DFT-r2SCAN run on Nb2O5 (Pmmn), (010) surface, 12.9 Å film finished: CBM depth below vacuum = 4.31 eV [expt.: Nb2O5 (phase not stated): electron affinity 4.33 eV]
PBE0@PBE run on tetragonal ordered In0.5Ga0.25Al0.25As (P-42m), neutral antisite Al on the In sublattice, 32-atom cell finished: computed largest eigenvalue gap in the neighborhood of the Fermi level = 1.287 eV, computed gap between the highest occupied and lowest unoccupied levels = 1.287 eV
PET-OMat-S (machine-learned potential) run on monoclinic CoCuNi (C2/m) (remark: without LO-TO splitting) finished: highest-frequency Γ mode without LO–TO splitting = 280 cm⁻¹
DFT (LDA) run on monoclinic GeSiTi (C2/c), (001) face, 10.7 Å film finished: work function = 4.12 eV
optB86b-vdW run on beta-Ga2O3, (100) face, 11.9 Å film finished: CBM depth below vacuum = 4.93 eV [expt.: electron affinity 4 eV (single crystal, (100) face, photoemission spectroscopy)]
rev-vdW-DF2 run on orthorhombic HfSiTe4 (Cmc21) finished: ΔEf = -0.42 eV atom⁻¹
DFT-r2SCAN run on Ge2SiC (R3m), (11-20) surface, 8.8 Å film finished: mean density of states in a window of roughly ±0.2 eV centred on EF = 0.263 states/eV per atom
DFT-PBEsol run on rhombohedral ordered Ga0.5Al0.5As (R3m), (11-20) face, 8.0 Å film finished: surface energy γ = 0.74 J m-2